With DFT-PBEsol, we obtain for Ga2STe2 (Imm2) a calculated band gap of 1.3 eV.

With rVV10, we obtain for C8H6N2S6 (P21/c) (pressurized to 1.5 GPa) a hole mass (harmonic mean over directions) of 0.880 m_e.

With DFT-PBEsol, we obtain for Cd2HgMg2Te5 (Cm) (+1% biaxial strain parallel to (001)) a volume of 34 Å³ per atom.

Calculations on H3LiO2 (C2/m) (-0.75% biaxial strain parallel to (001)) with PET-OMat-S+D3(BJ) (machine-learned potential) yield a volume of 7 Å³ per atom. In experiments on unstrained H3LiO2 (C2/m), the volume is 7.59 Å³/atom (diffraction).

With DFT-r2SCAN, we obtain for AlBGa3N5 (R3m) (remark: doubtful: the cell is unstable against strain in DFT) an elastic constant C11 of 233.8 GPa, an elastic constant C12 of 282.5 GPa, an elastic constant C13 of 102.0 GPa, an elastic constant C33 of 510.6 GPa and an elastic constant C44 of 93.78 GPa.

Calculations on C10H18Br2N4S2Sn (P-1) (at 6 GPa) with TM yield a calculated band gap of 3.5 eV.

Calculations on BiCsInNa (R3m) with optB86b-vdW (remark: doubtful: it includes the strain energy of another functional's geometry) yield an energy of formation of -0.3 eV per atom.

Calculations on Ca2PbCl6 (P-31m) with rev-vdW-DF2 yield a volume of 29 Å³ per atom.

Calculations on BaGa5Ir2 (Immm) with DFT-r2SCAN yield a lattice constant a of 4.221 Å, a lattice constant b of 7.174 Å, a lattice constant c of 10.86 Å, a density of 8.792 g/cm³, a mean distance to the nearest neighbour of 2.575 Å and a shortest distance from Ba to its first shell of neighbours of 3.579 Å.

Calculations on Pt2Se8SnZr (P1) ((001)-plane biaxial strain: +2%, cell clamped out of plane) with r2SCAN+rVV10 yield an energy relative to the unstrained cell of 5.429 meV/atom and a mean in-plane stress, positive in tension of 1.804 GPa.

With DFT-PBEsol, we obtain for AlH5Li2 (P4/mmm) (remark: doubtful: the cell is unstable against strain in DFT) an elastic constant C11 of 67.83 GPa, an elastic constant C12 of -2.57 GPa, an elastic constant C13 of 5.51 GPa, an elastic constant C33 of 114.1 GPa and an elastic constant C44 of -61.58 GPa.

With SevenNet-0 (machine-learned potential), we obtain for HfO6SnSr2 (P4/mmm) an energy of formation of -2.8 eV per atom.

With DFT-HSE06, we obtain for Cu2ZnSiS2Se2 (Fmm2) (at 4 GPa) a mean electron mass of 0.21 electron masses.

With r2SCAN+D3(BJ), we obtain for C4S6 (P21/c) an energy of formation of 0.2 eV per atom.

Calculations on Ge10SiC (Cm) with DFT-PBEsol yield a density of states within about 0.4 eV of the Fermi level of 0.117 states/eV per atom.

With PET-OMAD-S (machine-learned potential), we obtain for AgHSe (Cc) a volume of 18 Å³ per atom.